Simulation summary

We ran PBE on AlGaO$_{3}$ (space group No. 140) and found that its computed band gap E$_{g}$ is 0.53 eV. Measurements on AlGaO3 (alloy, R-3c) find a band gap of 6.45 eV (film, XPS energy-loss onset).
We ran LDA on TiW$_{2}$HfSi$_{4}$ (space group No. 25) (under 10 GPa) and found that its computed band gap E$_{g}$ is 0.00 eV.
We ran PBE on GaAuOS (space group No. 156) and found that its formation energy is -0.35 eV atom⁻¹.
When Co$_{3}$Fe (space group No. 164) (ordered P$\bar{3}$m1 structure with 25% unlike-atom pairs) is calculated with MEAM (force field), the bulk modulus is 201 GPa.
When WGeSi (space group No. 107) (+1.5% (001) biaxial strain, out-of-plane dimension fixed) is calculated with PBE, the mean nearest-neighbour distance is 2.652 angstrom, the shortest bond length from Ge to its first coordination sphere is 2.639 angstrom and the first-shell Ge bond distance (max.) is 2.743 angstrom.
We ran HSE06 on zinc blende SiGe (under biaxial strain of -0.75% in the (001) plane) and found that its computed lowest direct band-gap energy E$_{dir}$ is 2.265 eV.
When Fe$_{3}$SSe$_{2}$ (space group No. 187) is calculated with SevenNet-l3i5 (machine-learned potential), the volume is 14.4 Å^3/atom.
When rock-salt CsH (space group Fm-3m) is calculated with GW (G₀W₀@PBE), the computed band gap E$_{g}$ is 4.17 eV. Experiment gives it a band gap of 4.4 eV (at zero pressure).
When Pb$_{5}$C$_{3}$Ge$_{2}$ (space group No. 156) (under 1 GPa) is calculated with r2SCAN, the unit-cell parameter a is 3.744 angstrom, the c is 19.15 angstrom, the ρ$_{calc}$ is 8.694 g cm⁻³, the mean nearest-neighbour distance is 2.439 angstrom, the shortest bond length from Pb to its first coordination sphere is 2.276 angstrom and the dilatation ΔV/V is -2.890 %.
When NbMo2ReS8 (space group P-6m2) is calculated with PBE+D3(BJ), the volume is 17.6 Å^3/atom.
When GaAlOs$_{4}$O$_{8}$ (space group No. 216) is calculated with r2SCAN, the formation energy is -0.86 eV atom⁻¹.
We ran PBEsol on BiAlPb$_{2}$O$_{6}$ (space group No. 225) (under 8 GPa) and found that its computed band gap E$_{g}$ is 0.45 eV.